C3H3IN2O3 [P2_1/m]
functional: LDA
remark: doubtful
hole eff. mass (directional harmonic avg.): 2.173 m0

NaSnCl3 [Pm]
functional: PBEsol
remark: doubtful
hole eff. mass (directional harmonic avg.): 1.446 m0

Bi2WO6 [C2/m], under biaxial strain of -3% in the (100) plane, other dimensions fixed
functional: PBEsol
remark: doubtful
hole eff. mass (directional harmonic avg.): 2.181 m0

C4H10N12O8 [C2/c], at 3 gigapascals
functional: r2SCAN+D4
remark: doubtful: the k-points may have missed a band edge, or a crossing of bands
hole eff. mass (directional harmonic avg.): 2.067 m0

Pb6SiS8 [F-43m]
functional: SG4
hole eff. mass (directional harmonic avg.): 1.592 m0

C2Cl16Si6 [P-1], at 1.5 gigapascals
functional: HSE06+D3
remark: doubtful
hole eff. mass (directional harmonic avg.): 3.364 m0

3R-MoS2 [R3m], +4.5% shear strain between [11-20] and [0001]
functional: r2SCAN+D3(BJ)
hole eff. mass (directional harmonic avg.): 0.706 m0
energy difference ΔE with respect to the unstrained lattice: 1.986 meV per atom
τ: 0.780 GPa
expt.: unstrained MoS2 (2H, P63/mmc): hole mass 0.8 m_e (in the basal plane, 20 K, ARPES)

HAlSeO5 [C2/c]
functional: mBJ
remark: doubtful
hole eff. mass (directional harmonic avg.): 3.711 m0

CuPbSeF [P4/nmm]
functional: PBEsol
hole eff. mass (directional harmonic avg.): 0.925 m0
G_VRH: 21.78 GPa
E_VRH: 59.45 GPa
c11: 119.3 GPa
c12: 52.79 GPa

C4H10N4Se2 [P-1], at 4 gigapascals
functional: r2SCAN+D3(BJ)-ATM
remark: doubtful
hole eff. mass (directional harmonic avg.): 1.473 m0

CsScSSe [R3m]
functional: PBEsol
hole eff. mass (directional harmonic avg.): 0.426 m0
G_VRH: 28.42 GPa
E_VRH: 70.86 GPa
c11: 82.11 GPa
c12: 24.17 GPa

K4Au2PBi [Amm2], under uniaxial strain of +1% in the [100] direction
functional: r2SCAN
remark: doubtful
hole eff. mass (directional harmonic avg.): 1.182 m0

SrAgTeBr [P4/nmm], on the lattice of SrAgTeCl
functional: TPSS
hole eff. mass (directional harmonic avg.): 0.474 m0

W2Mo2SSe7 [P3m1]
functional: GLLB-SC
hole eff. mass (directional harmonic avg.): 1.284 m0

Lu3CuSiSe7 [P6_3]
functional: PBEsol
hole eff. mass (directional harmonic avg.): 0.621 m0

LiCuZnHfS4 [P222], under uniaxial strain of +1% in the [010] direction
functional: TPSS
hole eff. mass (directional harmonic avg.): 1.417 m0

CdSiO3 [Pmma]
functional: r2SCAN+rVV10
remark: doubtful
hole eff. mass (directional harmonic avg.): 2.739 m0

B8P6SbAs [Amm2]
functional: TM
hole eff. mass (directional harmonic avg.): 0.279 m0

Sr2UCdO6 [Fm-3m]
functional: r2SCAN
remark: doubtful
hole eff. mass (directional harmonic avg.): 1.123 m0

C6H6O7 [P2_12_12_1], at 1 gigapascals
functional: r2SCAN+rVV10
remark: doubtful
hole eff. mass (directional harmonic avg.): 7.440 m0

AgAl3P2Se2 [P-4m2], lattice fixed to that of AgAl3As2Se2
functional: HLE17
remark: doubtful
hole eff. mass (directional harmonic avg.): 0.747 m0

palmierite-type Sr3V2O8, +2% (10-10) biaxial strain
functional: r2SCAN
hole eff. mass (directional harmonic avg.): 2.023 m0
energy difference ΔE with respect to the unstrained lattice: 5.502 meV per atom
avg. in-plane stress (+ = tension): 3.151 GPa

urea phase IV (CH4N2O)
functional: rVV10
remark: doubtful
hole eff. mass (directional harmonic avg.): 3.132 m0

SrMoO4 [C2/c], on the lattice of HgMoO4
functional: PBEsol
hole eff. mass (directional harmonic avg.): 1.724 m0